Computed values

Within DFT-r2SCAN, PtZn8 [I4/mmm] (on the lattice of PtAu8) is found to have a ⟨dNN⟩ of 2.798 angstrom and an avg. NN distance at the Zn site (12 neighbors) of 2.910 angstrom.
Within DFT-HSE06, Ba2MnZnO2SeS [#156] (on the lattice of Sr2MnZnO2SeS) is found to have a ⟨dNN⟩ of 2.178 angstrom and an avg. NN distance at the Ba site (3 neighbors) of 2.463 angstrom.
Ca7Bi3O2 [#139] (+2.4% biaxial strain in the (001) plane) was studied in r2SCAN+D3(BJ), where its mean atomic volume equals 25.0 A^3/atom.
Ag2SiSe3 [#36] was studied in DFT-PBEsol, where its heat of formation equals -0.22 eV atom⁻¹.
CuFeBr2I2 [#5] was studied in DFT-HSE06, where its net spin moment equals 0.00 Bohr magnetons per atom.
Within PBEsol+SOC, T′-La2CuO4 [#139] (remark: doubtful: the average over energy may be far from the value at the Fermi level itself, and can even change the other way) is found to have a mean density of states in a window of roughly ±0.2 eV centred on EF of 0.137 states/eV per atom.
SbTeO [#139] was studied in DFT-HSE06, where its calculated band-gap energy equals 0.00 eV.
Co7Ga3 [#12] was studied in DFT-HSE06, where its net spin moment equals 1.25 Bohr magnetons per atom.
ordered VMo0.5W0.5S4 [#25] was studied in rVV10, where its mean atomic volume equals 18.2 A^3/atom.
Sr3Bi2Se6 [#166] (+2.4% uniaxial strain along [1-100]) was studied in BEEF-vdW, where its calculated band-gap energy equals 0.69 eV.
Within DFT-HSE06, SrZnGe2O6 [#148] is found to have an effective mass of electrons of 0.38 m_0.
Within LAK, YIrP [#187] is found to have a heat of formation of -1.27 eV atom⁻¹.
Mn3Pt [#115] (+1.5% biaxial strain in the (100) plane) was studied in MS-B86bl, where its mean density of states in a window of roughly ±0.4 eV centred on EF equals 0.696 states/eV per atom and its largest atomic spin magnetic moment equals 3.367 μ_B. Experimentally, unstrained Mn3Pt (phase not stated) has an ordered moment of 3 μB (for Mn, triangular structure, neutron diffraction).
Na2PtC6N6 [#162] (+1.5% biaxial strain in the (0001) plane, other dimensions held) was studied in SCAN (remark: doubtful), where its direction-averaged hole mass mh (harmonic mean) equals 3.874 m_0.
Within r2SCAN+SOC, TaTiNbMo5 [#107] is found to have a heat of formation of -0.13 eV atom⁻¹.
Within DFT-r2SCAN, Ba4CuAgAu2O8 [#139] is found to have a mean atomic volume of 17.6 A^3/atom.
Within DFT-PBEsol, Nb7Ru [Im-3m] is found to have a mean density of states in a window of roughly ±0.2 eV centred on EF of 1.024 states/eV per atom.
Within PBEsol+D3, Cd7Se3Te4 [#160] is found to have a heat of formation of -0.31 eV atom⁻¹.
tetragonal CaTiO3 perovskite (-0.75% uniaxial strain along [110]) was studied in rigid-ion Morse (force field), where its mean atomic volume equals 11.2 A^3/atom. Experiment gives unstrained CaTiO3 (I4/mcm) a volume of 11.76 Å³/atom (298 K, diffraction).
Mg3Cd2HgSe6 [#156] was studied in DFT-r2SCAN, where its calculated lowest direct band-gap energy E_dir equals 1.142 eV.
Within DFT-HSE06, CaNiSi2 [Cmcm] is found to have a K0 of 101 GPa.
Within DFT (LDA), VSn4S6Se4 [#156] is found to have a net spin moment of 0.07 Bohr magnetons per atom.
Within DFT-PBEsol, GaBPAs [#160] (+1.2% biaxial strain in the (0001) plane) is found to have a min. optical phonon freq. at Γ (imag. as negative) of 97.47 cm⁻¹.
Within PET-OMat-S (machine-learned potential), LaIrGa2 [Cmcm] is found to have a min. optical phonon freq. at Γ (imag. as negative) of 50.18 cm⁻¹.